Simulation summary

A Ge_Ga center (site 1 of 2) in orthorhombic ordered Ga1.5Al0.5NP [Amm2] (1 out of 18) was studied in PET-OMAD-S (machine-learned potential), where its ΔE_sub equals 0.6 eV.
Within hybrid DFT (HSE06), cubic TaPtCu4 [F-43m] (remark: doubtful: the average over energy may be far from the value at the Fermi level itself, and can even change the other way) is found to have a DOS near EF (about ±0.4 eV) of 0.332 states/eV per atom.
Within rev-vdW-DF2, a Mg_Mo center in A15 Mo3Sn [Pm-3n] (1 out of 24) (remark: doubtful: it includes the strain energy of another functional's geometry) is found to have a ΔE_sub of 1.0 eV.
Within hybrid DFT (HSE06), a neutral V_In center (next to 4 P) in tetragonal ordered In0.8Ga0.2P0.8As0.2 [I-4m2] (30-atom host supercell) (remark: doubtful: the moment doesn't fit the electron count, so bands are partly filled on this k-mesh) is found to have a calculated occupied-unoccupied gap of 0.000 eV, a total magnetization of the cell of 2.25 Bohr magnetons and a largest on-site spin moment of 0.443 Bohr magnetons.
Within DFT (r2SCAN), a neutral V_Ag center in tetragonal Ca2Ag [I4/mcm] (24-atom host supercell) is found to have an average outward relaxation of the first-neighbor shell around the defect of 0.043 Å and a maximum host-atom displacement of 0.126 Å.
Within DFT (r2SCAN), the (110) surface of tetragonal LiTlSe2 [I-42d] (6.3 Å thick) is found to have an IP of 5.9 eV.
A (100)-oriented slab of Pd4AgSn (approximately 8 Å thick, indexed in the ordered unit cell, with Au on the outermost Pd sites) was studied in DFT (PBEsol), where its nearest-neighbor distance averaged over all atoms equals 2.779 Å, its vertical distance between the top and bottom atoms equals 7.206 Å and its minimum distance d_min from a substitution site to any atom in the rest of the slab equals 2.793 Å.
The (10-10) surface of AuCoO2 [R-3m] (8.3 Å film) was studied in DFT (r2SCAN), where its largest on-site spin moment equals 2.287 Bohr magnetons.
TaMo2Se6 [Cm] was studied in r2SCAN+D3(BJ), where its DOS near EF (about ±0.2 eV) equals 0.363 states/eV per atom.
Within DFT (r2SCAN), monoclinic Y2Nb16C9 [C2/m] (middle pair) is found to have a DOS near EF (about ±0.4 eV) of 0.560 states/eV per atom.
hexagonal YNbN2 [P63/mmc] was studied in DFT (r2SCAN), where its formation energy equals -1.7 eV atom⁻¹.
As measured, MnAl (τ, P4/mmm) has an ordered moment of 1.94 μB (for Mn). Within DFT (r2SCAN), cubic manganese aluminum [Pm-3m] is found to have a DOS near EF (about ±0.4 eV) of 0.511 states/eV per atom, a spin polarisation near the Fermi level of -38.34 % and a largest on-site spin moment of 3.374 Bohr magnetons.
A sheet of Hf2SnS6 [P-31m] (3 layers) was studied in PET-OMat-S+D3(BJ) (machine-learned potential), where its cleavage energy Ecl equals 0.4 J m-2.
A neutral V_In center (next to 3 N and 1 P) in trigonal In2Al2NP3 [P3m1] (32-atom cell, chemical potentials of the pure elements) was studied in DFT (PBEsol), where its formation enthalpy equals 4.4 eV.
The (100) surface of PtZn3 [I4/mmm] (7.5 Å film) was studied in DFT (PBEsol), where its surface energy per unit area equals 1.5 J m-2.
In the lab, NiC4N6 (Pnnm) shows an ordered moment of 2.21 μB (for Ni, neutron powder diffraction). tetragonal nickel dicyanamide [P42/mnm] was studied in DFT (PBEsol), where its largest on-site spin moment equals 1.551 Bohr magnetons.